According to r²SCAN+rVV10, Ag2MgSiSe4 (I-42m, #121) has a largest eigenvalue of κ_lat (r2SCAN, phonon BTE, T = 300 K) of 0.75 W/mK.
According to r2SCAN meta-GGA, Pt2TiO6 (platinum titanium oxide) (P42/mnm, #136) (temperature: 300) has a largest eigenvalue of κ_lat (r2SCAN, phonon BTE, T = 300 K) of 33.89 W/mK, an isotropic average of the lattice thermal conductivity tensor at 300 K without isotopic disorder (phonon Boltzmann equation, r2SCAN meta-GGA) of 28.32 W/mK, a proportion of heat-carrying phonon scattering due to four-phonon interactions in an r2SCAN BTE calculation at 300 K of 3.3 %, a phonon MFP at 50% of cumulative κ_L at 300 K from the Boltzmann transport equation with r2SCAN of 84.4 nm, an a-axis lattice thermal conductivity at 300 K (r2SCAN, phonon BTE) of 25.15 W/mK and a κ_ph(300 K) parallel to b from the Peierls–Boltzmann equation at the r²SCAN level of 25.15 W/mK.
At the r2SCAN meta-GGA level, ZnGa2GeN4 (I-42m, #121) (temperature: 300) shows a largest eigenvalue of κ_lat (r2SCAN, phonon BTE, T = 300 K) of 91.96 W/mK, an isotropic average of the lattice thermal conductivity tensor at 300 K without isotopic disorder (phonon Boltzmann equation, r2SCAN meta-GGA) of 98.07 W/mK, a proportion of heat-carrying phonon scattering due to four-phonon interactions in an r2SCAN BTE calculation at 300 K of 3.0 %, a phonon MFP at 50% of cumulative κ_L at 300 K from the Boltzmann transport equation with r2SCAN of 355.3 nm, an a-axis lattice thermal conductivity at 300 K (r2SCAN, phonon BTE) of 86.91 W/mK and a κ_ph(300 K) parallel to b from the Peierls–Boltzmann equation at the r²SCAN level of 86.91 W/mK.
According to r²SCAN+rVV10, pyrite-type CdSe2 (temperature: 300) has a largest eigenvalue of κ_lat (r2SCAN, phonon BTE, T = 300 K) of 1.70 W/mK, an isotropic average of the lattice thermal conductivity tensor at 300 K without isotopic disorder (phonon Boltzmann equation, r2SCAN meta-GGA) of 1.71 W/mK, a proportion of heat-carrying phonon scattering due to four-phonon interactions in an r2SCAN BTE calculation at 300 K of 11.6 %, a phonon MFP at 50% of cumulative κ_L at 300 K from the Boltzmann transport equation with r2SCAN of 25.1 nm, an a-axis lattice thermal conductivity at 300 K (r2SCAN, phonon BTE) of 1.70 W/mK and a κ_ph(300 K) parallel to b from the Peierls–Boltzmann equation at the r²SCAN level of 1.70 W/mK.
At the r²SCAN+rVV10 level, LaCo4Sn3Sb9 (lanthanum cobalt tin antimonide) (R3, #146) (temperature: 300) shows a largest eigenvalue of κ_lat (r2SCAN, phonon BTE, T = 300 K) of 4.13 W/mK, an isotropic average of the lattice thermal conductivity tensor at 300 K without isotopic disorder (phonon Boltzmann equation, r2SCAN meta-GGA) of 4.04 W/mK, a proportion of heat-carrying phonon scattering due to four-phonon interactions in an r2SCAN BTE calculation at 300 K of 9.4 %, a phonon MFP at 50% of cumulative κ_L at 300 K from the Boltzmann transport equation with r2SCAN of 52.1 nm, an a-axis lattice thermal conductivity at 300 K (r2SCAN, phonon BTE) of 3.94 W/mK and a κ_ph(300 K) parallel to b from the Peierls–Boltzmann equation at the r²SCAN level of 3.94 W/mK.
According to r2SCAN meta-GGA, Li2AlBS4 (I-4, #82) (temperature: 300) has a largest eigenvalue of κ_lat (r2SCAN, phonon BTE, T = 300 K) of 16.58 W/mK, an isotropic average of the lattice thermal conductivity tensor at 300 K without isotopic disorder (phonon Boltzmann equation, r2SCAN meta-GGA) of 15.32 W/mK, a proportion of heat-carrying phonon scattering due to four-phonon interactions in an r2SCAN BTE calculation at 300 K of 7.7 %, a phonon MFP at 50% of cumulative κ_L at 300 K from the Boltzmann transport equation with r2SCAN of 80.9 nm, an a-axis lattice thermal conductivity at 300 K (r2SCAN, phonon BTE) of 14.24 W/mK and a κ_ph(300 K) parallel to b from the Peierls–Boltzmann equation at the r²SCAN level of 14.24 W/mK.
At the r2SCAN meta-GGA level, BP (P63mc) (temperature: 300) shows a largest eigenvalue of κ_lat (r2SCAN, phonon BTE, T = 300 K) of 388.99 W/mK, an isotropic average of the lattice thermal conductivity tensor at 300 K without isotopic disorder (phonon Boltzmann equation, r2SCAN meta-GGA) of 389.82 W/mK, a proportion of heat-carrying phonon scattering due to four-phonon interactions in an r2SCAN BTE calculation at 300 K of 1.7 %, a phonon MFP at 50% of cumulative κ_L at 300 K from the Boltzmann transport equation with r2SCAN of 597.4 nm, an a-axis lattice thermal conductivity at 300 K (r2SCAN, phonon BTE) of 388.99 W/mK and a κ_ph(300 K) parallel to b from the Peierls–Boltzmann equation at the r²SCAN level of 388.99 W/mK. As measured, BP (F-43m) has a thermal conductivity of 490 W/(m K) (295 K, time-domain thermoreflectance).
At the r2SCAN meta-GGA level, CaCuSF (P4/nmm, #129) shows a largest eigenvalue of κ_lat (r2SCAN, phonon BTE, T = 300 K) of 2.49 W/mK.